Computed values

DFT (r2SCAN) gives cubic AlPd₆V in Fm3̄m, #225 a theoretical E_gap of 0.0 eV.
hybrid DFT (HSE06) predicts that tetragonal beta-bismuth trioxide has a theoretical E_gap of 2.5 eV. When it is measured, the band gap is 2.58 eV (β, tetragonal).
hybrid DFT (HSE06) gives monoclinic tungstic oxide in P2₁/c, #14 a theoretical E_gap of 3.1 eV. As measured, WO3 (γ, monoclinic I) has a band gap of 2.6 eV (298 K).
HSEsol gives rhombohedral Al₂C₃N₆ in R3̄c, #167 a theoretical E_gap of 4.2 eV.
DFT (r2SCAN) gives monoclinic Ag₂GeTeS₂ in Cc, #9 a theoretical E_gap of 0.6 eV.
B3LYP gives Ruddlesden-Popper barium orthoplumbate in I4/mmm, #139 a theoretical E_gap of 2.7 eV. When it is measured, the band gap is 1.7 eV (tetragonal, powder).
r2SCANh gives AlTi2O5 in Cmcm a theoretical E_gap of 0.9 eV.
r2SCAN+rVV10 predicts that InSbSe in P-3m1 has a theoretical E_gap of 0.2 eV.
r2SCAN+rVV10 gives tetragonal In₂CuLiTe₄ in I4̄, #82 a theoretical E_gap of 1.1 eV.
DD-RSH-CAM with spin-orbit coupling predicts that monoclinic gallium orthoniobate in C2/m, #12 has a theoretical E_gap of 6.5 eV.
hybrid DFT (HSE06) gives rhombohedral Ag₃NSeO₃ in R3c, #161 a theoretical E_gap of 2.0 eV.
G0W0 with spin-orbit coupling gives tetragonal AlNaTe₂ in I4/mcm, #140 a theoretical E_gap of 2.6 eV.
hybrid DFT (HSE06) predicts that orthorhombic SnCu₂TeS₂ in Cmc2₁, #36 has a theoretical E_gap of 0.7 eV.
DFT (r2SCAN) gives orthorhombic AlZnON in Pmc2₁, #26 a theoretical E_gap of 1.6 eV.
G0W0 with spin-orbit coupling gives rhombohedral AlInSb₂ in R3m, #160 a theoretical E_gap of 1.0 eV.
r2SCAN+rVV10 predicts that orthorhombic HgNaBr₃ in Pnma, #62 has a theoretical E_gap of 2.5 eV.